With SCAN+rVV10, we obtain for Sn2AsSe (R-3m) (on the lattice of Sn2AsTe) a D(E) averaged from about 0.2 eV below to about 0.2 eV above EF of 0.590 states/eV per atom and an average electron speed at the Fermi level of 6.459 10⁵ m/s. Calculations on YInSc₂Al₂N₆ (Cm) with r²SCAN yield a lowest zone-centre optic mode frequency (negative when imaginary) of 136.0 cm^-1, a mean electronic dielectric constant ε∞ of 7.522 and a long-wavelength refractive index n∞ averaged over polarisation directions of 2.743. With GGA-PBEsol, we obtain for LaMnSbO₆ (P312) (-1% biaxial strain in the (10-10) plane) (remark: without LO-TO splitting) a highest-frequency Γ mode without LO–TO splitting of 677 cm^-1. Calculations on Cs₃TeH (Pm3̄m) with LDA yield a formation energy from the elements of -0.94 eV per atom. With r²SCAN+rVV10, we obtain for chalcopyrite magnesium germanium arsenide a formation energy from the elements of -0.34 eV per atom. Calculations on MgIr2Ga (P4/mmm) (-0.75% biaxial strain in the (100) plane) with AM05 yield a D(E) averaged from about 0.2 eV below to about 0.2 eV above EF of 0.302 states/eV per atom and an average electron speed at the Fermi level of 8.123 10⁵ m/s. In experiments on unstrained Bi2O3 (P21/c), the static permittivity is 18.2 (298 K, at 2 MHz). Calculations on HP-bismuth oxide (P31c) (-1.6% biaxial strain in the (0001) plane) with GGA-PBEsol yield a static k value of 55.7. In the lab, SrZnO2 (Pnma) shows a band gap of 3.95 eV (nanostructure, optical absorption edge). With GGA-PBEsol, we obtain for SrZnO₂ (strontium zinc oxide) (Cmcm) (on the lattice of BaZnO2) a computed minimum direct band gap of 1.606 eV.